Calculated properties

formula	symmetry	case	functional	remark	result	expt.
silver cadmium gallium selenide AgCd<sub>2</sub>GaSe<sub>4</sub>	Pmn2<sub>1</sub>, #31	keeping the AgCd<sub>2</sub>GaS<sub>4</sub> lattice	HISS	-	theoretical band gap 2.35 eV	unstrained AgCd2GaSe4 (Pmn21): band gap = 1.7 eV (293 K, optical absorption edge)
B20 NiSi	P213	+2.4% uniaxial strain along [111], other dimensions held	DFT (PBEsol)	-	lowest q = 0 optical phonon frequency ν<sub>opt</sub> (minus sign if imaginary) 109.3 1/cm	-
Sr2ThAg2S5	C2/m	-	MACE-MPA-0 (machine-learned potential)	-	volume 25.0 Å³/atom	-
hafnium gallium nitride Hf<sub>2</sub>GaN	R3m, #160	at 2.5 gigapascals	SCAN	-	density of electronic states g(E) within roughly 0.2 eV on either side of the Fermi level 0.314 states/eV per atom; avg. Fermi velocity v<sub>F</sub> 5.661 10⁵ m/s	-
platinum gallium silicide PtGaSi	F-43m, #216	-	DFT (PBEsol)	-	formation energy from the elements -0.55 eV/atom	-
Pd3Hg	I4/mmm	-	HSE06 hybrid DFT	without LO-TO splitting	highest-frequency Γ mode without LO–TO splitting 187 1/cm	-
indium copper hafnium selenide InCuHfSe<sub>3</sub>	Cmcm, #63	-	DFT (PBEsol)	-	volume 21.9 Å³/atom	-
Y<sub>4</sub>CS<sub>2</sub>	Cmmm, #65	-	SevenNet-l3i5 (machine-learned potential)	-	shear modulus (VRH average) 31.13 GPa; E<sub>VRH</sub> 76.39 GPa; VRH Poisson's ratio 0.227; aggregate compressional wave velocity V<sub>P</sub> 4.496 km/s; polycrystalline transverse sound velocity 2.672 km/s; elastic-constant Debye temperature T<sub>D</sub> 307.5 K	-
MgZnSe2	R3m	-2.4% biaxial strain in the (0001) plane	HSE06 hybrid DFT	-	theoretical band gap 2.81 eV	-
KLi2BN2	I4/mmm	-	DFT (PBEsol)	-	CBM effective mass 0.49 mₑ	-
Hf2AgCu	P4mm	-	HSE06 hybrid DFT	-	formation energy from the elements -0.11 eV/atom	-
Hf<sub>2</sub>RuPd intermetallic	Fm-3m, #225	-	PET-OMAD-S (machine-learned potential)	-	lowest q = 0 optical phonon frequency ν<sub>opt</sub> (minus sign if imaginary) 104.6 1/cm	-
GaAl<sub>3</sub>N<sub>3</sub>P	Cm, #8	(010) in-plane biaxial strain of +3%, no out-of-plane cell relaxation	PET-MAD-S 1.6 (machine-learned potential)	without LO-TO splitting	highest-frequency Γ mode without LO–TO splitting 643 1/cm	-
Hf<sub>2</sub>CS	R3m, #160	-	OFR2	-	formation energy from the elements -1.49 eV/atom	-
cesium zirconium selenide Cs<sub>2</sub>ZrSe<sub>3</sub>	Cmcm, #63	-	HSE06 hybrid DFT	-	theoretical band gap 2.23 eV	-
titanium platinum silicide TiPtSi	F-43m, #216	(001) in-plane biaxial strain of +1%, no out-of-plane cell relaxation	DD-RSH-CAM	-	theoretical smallest valence-to-conduction band gap at the same k-point 2.433 eV	-